DFT results

## Pt3S4Se2 (space group C2/m)
HSE06+D3(BJ) results
volume per atom: 18.0 A^3/atom

## CuSeO3 (space group P-1)
PBEsol+SOC results
remark: not the ground state
largest single-site spin moment (m_max): 0.568 μB
maximum absolute local orbital moment: 0.061 μB
observed: CuSeO3 (monoclinic, P21/c): ordered moment = 0.46 μB (for Cu, 1.5 K, neutron diffraction)

## KLa2NbO6 (potassium lanthanum niobium oxide) (space group C2/m), +2% biaxial strain in the (001) plane
PET-MAD-S 1.6 (machine-learned potential) results
strain energy: 6.918 meV per atom
mean biaxial stress (tension positive): 3.403 GPa

## Ag3AsSe4 (space group P-43m), -1.6% biaxial strain in the (111) plane
hybrid DFT (HSE06) results
volume per atom: 26.2 A^3/atom

## Ag3NaBr3I (space group Cm)
r2SCAN+D3(BJ)-ATM results
remark: doubtful: it includes the strain energy of another functional's geometry
excess enthalpy over a mechanical mixture of I-42m Ag4Br3I and I-42m Na4Br3I: 0.837 meV per atom

## MgPSe2Br (space group C2/m)
M06-SX results
calculated smallest direct gap: 1.656 eV

## GdHBr2 (space group P6_3/mmc), on the lattice of ErHBr2
r2SCAN+D3(BJ) results
magnetic moment: 1.75 Bohr magnetons per atom

## BaPtZnIn (space group R3m), +1.5% uniaxial strain along [0001]
DFT (r2SCAN) results
cell parameter a: 4.494 Å
unit-cell parameter c: 18.46 Å
theoretical density: 7.910 g/cm3
mean nearest-neighbour (NN) spacing: 2.885 Å
d_min(Pt–first shell): 2.595 Å
first-shell Pt bond distance (max.): 2.825 Å